Calculated properties

At the SCAN level, NaZnP [P6_3/mmc] shows a volume of 20 Å³ per atom.
According to DFT (r2SCAN), rutile iridium oxide (+1% uniaxial strain along [100]) has a resistivity at 300 K of 9 μΩ cm. Experiment gives unstrained IrO2 (rutile, P42/mnm) a resistivity of 35 μΩ cm (bulk).
According to DFT (PBEsol), Li2InAlSe3S [Cm] has a volume of 23 Å³ per atom.
At the PET-OMAD-S+D3(BJ) (machine-learned potential) level, Sc2InGaN4 [P2/m] (+0.8% biaxial strain in the (001) plane) shows a volume of 11 Å³ per atom.
At the vdW-DF level, InGaSe2 [P3m1] (+4.5% shear strain between [11-20] and [0001]) shows an energy relative to the unstrained cell of 0.874 meV/atom and a shear stress of 0.187 GPa.
According to optPBE-vdW, CaMg2Ag3 [P4/mmm] (remark: without LO-TO splitting) has a top optical phonon of 212 cm⁻¹.
At the DFT (PBEsol) level, La3In2Ga [P-3m1] shows an energy of formation of -0.5 eV per atom.
At the sX-LDA level, Pb2MgSnTe4 [R3m] shows a calculated band gap of 0.5 eV.
According to DFT (PBEsol), LiSc2AuO2Te2 [P-4m2] has an energy of formation of -1.9 eV per atom.
According to TASK, rock salt magnesium selenide [Fm-3m] (+3.6% uniaxial strain along [001], other dimensions held) has a calculated band gap of 3.9 eV. As measured, unstrained MgSe (zincblende, F-43m) has a band gap of 4.0 eV.
At the hybrid DFT (HSE06) level, Pt3MoSe2Te6 [P3m1] (remark: doubtful: it includes the strain energy of another functional's geometry) shows an energy of formation of -0.1 eV per atom.
At the OFR2 level, HfW2N [P4/nmm] shows a density of states within about 0.2 eV of the Fermi level of 0.471 states/eV per atom.
According to DFT (r2SCAN), Nb4CN2 [I-4m2] has a resistivity at 300 K of 48 μΩ cm.
At the hybrid DFT (HSE06) level, LuCuOTe [P4/nmm] shows an elastic Debye temperature of 259.5 K.
According to DFT (PBEsol), Ba2Mn2Ni2Sb3As [C2] has a net moment of 0.6 μB per atom.
At the DFT (PBEsol) level, SrInGaSnO6 [R3] shows a static permittivity of 14.
According to PET-OMat-S (machine-learned potential), Sr2ZnGa3 [Cm] has a bulk modulus of 38 GPa.
According to rVV10, W3MoS5Se3 [P3m1] has an energy of formation of -0.7 eV per atom.
At the hybrid DFT (HSE06) level, SrPdCuGe2 [I-4m2] shows an energy of formation of -0.6 eV per atom.
According to AM05+U, Cu3VS3Se [R3m] (+0.75% uniaxial strain along [11-20]) has an energy relative to the unstrained cell of 0.168 meV/atom and a uniaxial stress, positive in tension of 0.390 GPa.
At the BEEF-vdW level, LuSc5N6 [P-3m1] (remark: doubtful: the gap is so narrow that the bands may be crossed or inverted) shows a calculated smallest direct gap of 0.907 eV.
According to DFT (PBEsol), CsIF2 [P6_3/mmc] has an energy of formation of -2.0 eV per atom.
At the PET-OMAD-S (machine-learned potential) level, Zn2AlPN4 [I-4] shows a lowest optical phonon at the zone centre (negative if imaginary) of 166.1 cm⁻¹.
According to hybrid DFT (HSE06), Zr3Rh2PdAl3 [P-62m] has a density of states within about 0.2 eV of the Fermi level of 0.394 states/eV per atom.
According to PET-OMat-S (machine-learned potential), Pd8Te [I4/mmm] has a shear modulus (Hill average) of 31.94 GPa, a Young's modulus (Hill average) of 89.60 GPa, an elastic constant C11 of 232.6 GPa, an elastic constant C12 of 98.93 GPa, an elastic constant C13 of 135.6 GPa and an elastic constant C33 of 180.1 GPa.
According to SevenNet-0 (machine-learned potential), PbRuTeO6 [P312] (+2% biaxial strain in the (0001) plane, other dimensions held) has an energy relative to the unstrained cell of 8.223 meV/atom and a mean in-plane stress, positive in tension of 4.394 GPa.
According to DFT (PBEsol), SrAs2O6 [P-31m] (on the lattice of HgAs2O6) has a calculated smallest direct gap of 3.915 eV.
According to DFT (PBEsol), Mo2Co [I4/mcm] has a resistivity times mean free path, ρλ (in the basal plane) of 9.615 10⁻¹⁶ Ω m², a resistivity times mean free path, ρλ (along c) of 6.753 10⁻¹⁶ Ω m², a Poisson's ratio (Hill average) of 0.317, a longitudinal speed of sound in a polycrystal of 6.598 km/s, a transverse speed of sound in a polycrystal of 3.418 km/s and an elastic Debye temperature of 477.1 K.
According to DFT (r2SCAN), Ti2Ru3IrAl2 [P4/mmm] has a resistivity at 300 K of 8 μΩ cm.
At the r2SCAN+SOC level, ZnCuSb2 [Amm2] shows a density of states within about 0.2 eV of the Fermi level of 0.305 states/eV per atom and a mean Fermi velocity of 10.06 10⁵ m/s.
According to PET-OMat-S+D3(BJ) (machine-learned potential), LiO2Cl [Cmcm] has a volume of 13 Å³ per atom. When LiO2Cl (P42/ncm) is measured, the volume is 14.35 Å³/atom (293 K, diffraction).
At the rVV10 level, CaThBr6 [C2/m] shows an energy of formation of -2.1 eV per atom.